PbCdSe$_{2}$ in P3m1, No. 156; GGA-PBE; enthalpy of formation -0.5 eV/atom
Cs2Sn2Cl3Br3 in Pmm2; PET-MAD-S 1.6+D3(BJ) (machine-learned potential); enthalpy of formation -1.6 eV/atom
MgHgAs$_{2}$O$_{7}$ in C2, No. 5; GGA-PBE (remark: doubtful: it includes the strain energy of another functional's geometry); enthalpy of formation -1.3 eV/atom
Ca$_{2}$TiGeO$_{6}$ in R3, No. 146; GGA-PBEsol (remark: doubtful: it includes the strain energy of another functional's geometry); enthalpy of formation -2.7 eV/atom
Sb2AlAs3 in P3m1; LDA; enthalpy of formation 0.1 eV/atom
WAsBr in P-6m2, No. 187; rev-vdW-DF2 (remark: doubtful: it includes the strain energy of another functional's geometry); enthalpy of formation 0.2 eV/atom
3C-SiC in F-43m, No. 216; optB88-vdW (remark: doubtful: it includes the strain energy of another functional's geometry); enthalpy of formation -0.3 eV/atom; vs measured: formation enthalpy -65.3 kJ/mol (β, cubic, 298 K)
AsAlN$_{2}$ in P3m1, No. 156; GGA-PBEsol; enthalpy of formation -0.3 eV/atom
ordered Sn$_{0.5}$Ge$_{0.5}$ in P6$_{3}$mc, No. 186; GGA-PBE; enthalpy of formation 0.0 eV/atom
Cu$_{3}$Hg$_{3}$P$_{4}$ in P-43m, No. 215; PET-OMAD-S (machine-learned potential); enthalpy of formation 0.2 eV/atom
PbHgSeTe in P3m1, No. 156; GGA-PBE; enthalpy of formation -0.3 eV/atom
PtFe in Pm-3m, No. 221; GGA-PBEsol (remark: not the ground state); enthalpy of formation 0.0 eV/atom; vs measured: PtFe (P4/mmm): formation enthalpy -45.9 kJ/mol (give or take 0.02)
W2Mo2Se5Te3 in P3m1; PBE+D3(BJ); enthalpy of formation -0.4 eV/atom
ordered Sn$_{0.2}$Si$_{0.8}$C in P3m1, No. 156; PET-OMat-S (machine-learned potential); enthalpy of formation 0.1 eV/atom
Ba2SrNb3O9 in P-3m1; MACE-MPA-0 (machine-learned potential); enthalpy of formation -2.9 eV/atom
WSeTe in P-6m2, No. 187; PET-OMAD-S (machine-learned potential) (remark: doubtful: it includes the strain energy of another functional's geometry); enthalpy of formation -0.3 eV/atom
Pb$_{2}$HfSnO$_{6}$ in I4mm, No. 107; LDA (remark: doubtful: it includes the strain energy of another functional's geometry); enthalpy of formation -2.3 eV/atom
Ru$_{3}$Al in Immm, No. 71; GGA-PBE; enthalpy of formation -0.1 eV/atom
MnCr2O4 in I41md; GGA-PBEsol; enthalpy of formation -1.9 eV/atom
Mg$_{2}$HfSnO$_{6}$ in P4/mmm, No. 123; GGA-PBEsol; enthalpy of formation -2.1 eV/atom
GdRhZn in Pnma, No. 62; PBE+U; enthalpy of formation -0.7 eV/atom
GaVO4 in Cmmm; GGA-PBEsol; enthalpy of formation -2.1 eV/atom
V5C2N3 in R-3m; PET-OMat-S (machine-learned potential); enthalpy of formation -0.8 eV/atom
Zr$_{2}$O$_{3}$S in Pmm2, No. 25; SevenNet-0+D3(BJ) (machine-learned potential) (remark: doubtful: it relaxed to a cell whose proportions differ from the given one's by over 8%); enthalpy of formation -2.8 eV/atom
BiAgSeTe in R3m; PET-OMat-S+D3(BJ) (machine-learned potential); enthalpy of formation -0.2 eV/atom
Zr$_{4}$SiO$_{10}$ in R-3m, No. 166; GGA-PBEsol; enthalpy of formation -3.1 eV/atom
BaSrReSnO$_{6}$ in P3m1, No. 156; GGA-PBEsol (remark: doubtful: it includes the strain energy of another functional's geometry); enthalpy of formation -2.0 eV/atom
InAg$_{7}$O$_{4}$ in C2/m, No. 12; SevenNet-l3i5 (machine-learned potential) (remark: doubtful: it relaxed to a cell whose proportions differ from the given one's by over 8%); enthalpy of formation -0.1 eV/atom
Be$_{3}$CS in P3m1, No. 156; PBE+D3(BJ); enthalpy of formation -0.1 eV/atom
In$_{6}$WO$_{12}$ in R-3, No. 148; GGA-PBEsol; enthalpy of formation -1.7 eV/atom
Tb$_{2}$Fe$_{3}$Ge$_{2}$Si$_{3}$ in Ibam, No. 72; GGA-PBE; enthalpy of formation -0.6 eV/atom
HfGeSi$_{2}$O$_{8}$ in Cmm2, No. 35; SevenNet-0+D3(BJ) (machine-learned potential); enthalpy of formation -2.6 eV/atom